First-principles data

- Ga1 N5 Sr6 in P63/mcm, biaxial ε_∥ = +2%, (0001) plane: DFT (PBEsol) lattice parameter along the a axis 6.763 angstrom, c-axis length 12.79 angstrom, crystal density 4.361 g/cc, nearest-neighbor distance averaged over all atoms 2.361 angstrom, minimum first-shell distance around Sr 2.589 angstrom, longest Sr bond length in the first coordination shell 2.637 angstrom [expt.: unstrained Ga1 N5 Sr6 (P63/mcm): a = 6.667, c = 13 Å (173 K, diffraction)]
- C1 N8 Si5 in I-4, uniaxial strain ∥ [001]: -1.5%: DFT (PBEsol) lattice parameter along the a axis 6.400 angstrom, c-axis length 6.071 angstrom, crystal density 3.532 g/cc, nearest-neighbor distance averaged over all atoms 1.643 angstrom, minimum first-shell distance around C 1.526 angstrom, longest C bond length in the first coordination shell 1.526 angstrom
- Fe3 Ge5 Sm2 in Ibam: DFT (PBE) lattice parameter along the a axis 9.748 angstrom, unit-cell parameter b 12.24 angstrom, c-axis length 5.688 angstrom
- Au1 P3 Zn1 in C2/m, uniaxial strain ∥ [100]: +3%: DFT (PBEsol) lattice parameter along the a axis 6.142 angstrom, unit-cell parameter b 14.70 angstrom, c-axis length 4.612 angstrom, crystal density 6.487 g/cc, nearest-neighbor distance averaged over all atoms 2.295 angstrom, minimum first-shell distance around Au 2.328 angstrom
- C5 Ge1 Si6 in Cm, biaxial ε_∥ = -4.5%, (010) plane: DFT (PBEsol) lattice parameter along the a axis 16.20 angstrom, unit-cell parameter b 3.249 angstrom, c-axis length 5.051 angstrom, crystal density 3.763 g/cc, nearest-neighbor distance averaged over all atoms 1.885 angstrom, minimum first-shell distance around Si 1.816 angstrom
- ordered SnS0.5Se0.5 in Pmn21: rev-vdW-DF2 lattice parameter along the a axis 4.109 angstrom, unit-cell parameter b 11.47 angstrom, c-axis length 4.408 angstrom, crystal density 5.571 g/cc, nearest-neighbor distance averaged over all atoms 2.716 angstrom
- cubic GeTe in Fm-3m: r2SCAN meta-GGA lattice parameter along the a axis 5.970 angstrom, crystal density 6.249 g/cc, nearest-neighbor distance averaged over all atoms 2.985 angstrom [expt.: a = 6.02 Å (cubic), density = 6.16 g/cm³ (cubic, 298 K)]
- Ag1 As1 Cl1 Ni1 in R3m, biaxial ε_∥ = -0.8%, (0001) plane: DFT (PBE) lattice parameter along the a axis 3.395 angstrom, c-axis length 22.26 angstrom, crystal density 6.211 g/cc, nearest-neighbor distance averaged over all atoms 2.452 angstrom, minimum first-shell distance around Cl 2.463 angstrom, longest Cl bond length in the first coordination shell 2.590 angstrom
- Ag2 Co5 Cu1 in P3m1, biaxial ε_∥ = -2.25%, (0001) plane: DFT (PBEsol) lattice parameter along the a axis 2.525 angstrom, c-axis length 17.15 angstrom, crystal density 10.06 g/cc, nearest-neighbor distance averaged over all atoms 2.458 angstrom, minimum first-shell distance around Co 2.392 angstrom, longest Co bond length in the first coordination shell 2.755 angstrom
- CdZn4S4Se in R3m, -0.75% biaxial strain in the (0001) plane: DFT (PBEsol) lattice parameter along the a axis 3.857 angstrom, c-axis length 48.20 angstrom, crystal density 4.661 g/cc, nearest-neighbor distance averaged over all atoms 2.344 angstrom, minimum first-shell distance around S 2.309 angstrom, longest S bond length in the first coordination shell 2.509 angstrom
- Li8 O6 W1 in R-3: DFT (PBEsol) lattice parameter along the a axis 5.370 angstrom, c-axis length 15.30 angstrom, crystal density 4.372 g/cc, nearest-neighbor distance averaged over all atoms 1.913 angstrom, minimum first-shell distance around Li 1.863 angstrom, longest Li bond length in the first coordination shell 2.542 angstrom
- Pd2AuAg in C2/m, at 15 GPa: DFT (PBE) lattice parameter along the a axis 9.208 angstrom, unit-cell parameter b 2.774 angstrom, c-axis length 4.822 angstrom, crystal density 14.17 g/cc, nearest-neighbor distance averaged over all atoms 2.773 angstrom, minimum first-shell distance around Pd 2.772 angstrom
- CdIn2GeO6 in P-6m2: DFT (PBE) lattice parameter along the a axis 3.527 angstrom, c-axis length 12.74 angstrom, crystal density 6.181 g/cc, nearest-neighbor distance averaged over all atoms 2.016 angstrom
- Ca1 P2 Zn2 in P-3m1, uniaxial strain ∥ [0001]: -2%: DFT (PBEsol) lattice parameter along the a axis 4.001 angstrom, c-axis length 6.598 angstrom, crystal density 4.225 g/cc, nearest-neighbor distance averaged over all atoms 2.505 angstrom, minimum first-shell distance around Zn 2.412 angstrom, longest Zn bond length in the first coordination shell 2.477 angstrom [expt.: unstrained Ca1 P2 Zn2 (trigonal P-3m1 Zintl phase): a = 4.038, c = 6.836 Å (powder X-ray diffraction refinement)]
- O5 Ta1 V1 in I4mm: DFT (PBE) lattice parameter along the a axis 5.143 angstrom, c-axis length 9.229 angstrom, crystal density 4.243 g/cc, nearest-neighbor distance averaged over all atoms 1.817 angstrom
- Al1 In1 O3 in Cm, biaxial ε_∥ = +1%, (010) plane: DFT (PBE) lattice parameter along the a axis 12.43 angstrom, unit-cell parameter b 3.164 angstrom, c-axis length 6.028 angstrom, crystal density 5.356 g/cc, nearest-neighbor distance averaged over all atoms 1.919 angstrom, minimum first-shell distance around O 1.812 angstrom
- Al3 As2 P1 in P3m1, biaxial ε_∥ = -1.2%, (0001) plane: DFT (PBEsol) lattice parameter along the a axis 3.919 angstrom, c-axis length 9.782 angstrom, crystal density 3.340 g/cc, nearest-neighbor distance averaged over all atoms 2.400 angstrom, minimum first-shell distance around As 2.425 angstrom, longest As bond length in the first coordination shell 2.455 angstrom
- Mo1 Nb1 Se2 Te2 in P-6m2, biaxial ε_∥ = +1%, (0001) plane: rev-vdW-DF2 lattice parameter along the a axis 3.529 angstrom, c-axis length 13.18 angstrom, crystal density 7.030 g/cc, nearest-neighbor distance averaged over all atoms 2.676 angstrom, minimum first-shell distance around Mo 2.729 angstrom, longest Mo bond length in the first coordination shell 2.729 angstrom
- wurtzite InSb in P63mc: DFT (PBE) lattice parameter along the a axis 4.680 angstrom, c-axis length 7.700 angstrom, crystal density 5.380 g/cc, nearest-neighbor distance averaged over all atoms 2.870 angstrom [expt.: InSb (P63mc): a = 4.571, c = 7.522 Å (nanostructure, X-ray diffraction); InSb (cubic -43m, F-43m): density = 5770 kg/m³]
- HfZrSe4 in Pc, +2% biaxial strain in the (010) plane: DFT (PBE) lattice parameter along the a axis 6.546 angstrom, unit-cell parameter b 6.637 angstrom, c-axis length 6.613 angstrom, crystal density 6.769 g/cc, nearest-neighbor distance averaged over all atoms 2.659 angstrom, minimum first-shell distance around Zr 2.601 angstrom
- In1 Li3 O2 in Cmme: DFT (PBEsol) lattice parameter along the a axis 5.920 angstrom, unit-cell parameter b 7.516 angstrom, c-axis length 7.452 angstrom, crystal density 3.358 g/cc, nearest-neighbor distance averaged over all atoms 1.930 angstrom
- V4Cr2O9F3 in Amm2: PBE+U lattice parameter along the a axis 9.179 angstrom, unit-cell parameter b 6.315 angstrom, c-axis length 6.727 angstrom
- O6 Pb1 Sr1 Ti2 in P4/mmm: r2SCAN meta-GGA lattice parameter along the a axis 5.552 angstrom, c-axis length 3.929 angstrom, crystal density 6.671 g/cc, nearest-neighbor distance averaged over all atoms 2.125 angstrom, minimum first-shell distance around Sr 2.762 angstrom, longest Sr bond length in the first coordination shell 2.776 angstrom
- Fe13Co3 in P4/mmm, +3% biaxial strain in the (001) plane: DFT (PBE) lattice parameter along the a axis 5.874 angstrom, c-axis length 5.529 angstrom, crystal density 7.859 g/cc, nearest-neighbor distance averaged over all atoms 2.491 angstrom, minimum first-shell distance around Fe 2.487 angstrom, longest Fe bond length in the first coordination shell 2.503 angstrom
- delta′-Ti2N, biaxial ε_∥ = -0.8%, (001) plane: DFT (PBEsol) lattice parameter along the a axis 4.073 angstrom, c-axis length 8.814 angstrom, crystal density 4.984 g/cc, nearest-neighbor distance averaged over all atoms 2.036 angstrom, minimum first-shell distance around N 2.036 angstrom, longest N bond length in the first coordination shell 2.044 angstrom [expt.: unstrained Ti2N (I41/amd): a = 4.149, c = 8.786 Å (powder neutron diffraction); unstrained Ti2N (P42/mnm): density = 4.91 g/cm³ (X-ray density)]
- Hf1 N8 Nb7 in Pmmm: DFT (PBEsol) lattice parameter along the a axis 3.106 angstrom, unit-cell parameter b 6.219 angstrom, c-axis length 8.776 angstrom, crystal density 9.217 g/cc, nearest-neighbor distance averaged over all atoms 2.183 angstrom
- Al1 Li1 P4 Sn2 in I-4, external pressure of 6 GPa: DFT (PBE) lattice parameter along the a axis 5.531 angstrom, c-axis length 11.22 angstrom, crystal density 3.822 g/cc, nearest-neighbor distance averaged over all atoms 2.363 angstrom, minimum first-shell distance around Al 2.341 angstrom, longest Al bond length in the first coordination shell 2.341 angstrom
- Co3 Ni2 Si10 in C2/m: DFT (PBEsol) lattice parameter along the a axis 11.90 angstrom, unit-cell parameter b 5.322 angstrom, c-axis length 8.425 angstrom, crystal density 5.050 g/cc, nearest-neighbor distance averaged over all atoms 2.297 angstrom, conventional unit-cell parameter β 134.9 °
- scheelite-type NaO4I, biaxial ε_∥ = +1.5%, (001) plane: DFT (PBE) lattice parameter along the a axis 5.514 angstrom, c-axis length 12.04 angstrom, crystal density 3.879 g/cc, nearest-neighbor distance averaged over all atoms 1.940 angstrom, minimum first-shell distance around Na 2.630 angstrom, longest Na bond length in the first coordination shell 2.642 angstrom [expt.: unstrained NaO4I (I41/a): density = 4.17 g/cm³; unstrained NaO4I (scheelite type, I41/a): a = 5.32, c = 11.93 Å]
- CuPt-ordered In0.5Al0.5P in R3m, uniaxial strain ∥ [11-20]: +0.75%: DFT (PBE) lattice parameter along the a axis 4.049 angstrom, c-axis length 19.86 angstrom, crystal density 3.583 g/cc, nearest-neighbor distance averaged over all atoms 2.428 angstrom, minimum first-shell distance around In 2.528 angstrom, longest In bond length in the first coordination shell 2.582 angstrom
- Co3 O8 Zn2 in P63mc, biaxial ε_∥ = +0.5%, (0001) plane: r2SCAN meta-GGA lattice parameter along the a axis 5.674 angstrom, c-axis length 9.185 angstrom, crystal density 5.649 g/cc, nearest-neighbor distance averaged over all atoms 1.875 angstrom, minimum first-shell distance around Co 1.819 angstrom, longest Co bond length in the first coordination shell 1.933 angstrom
- ordered MoS1.5Se0.5, isolated sheet: DFT (PBE) lattice parameter along the a axis 3.216 angstrom, unit-cell parameter b 5.565 angstrom, nearest-neighbor distance averaged over all atoms 2.431 angstrom, distance between the outermost atomic planes 3.283 angstrom, minimum first-shell distance around S 2.405 angstrom, longest S bond length in the first coordination shell 2.420 angstrom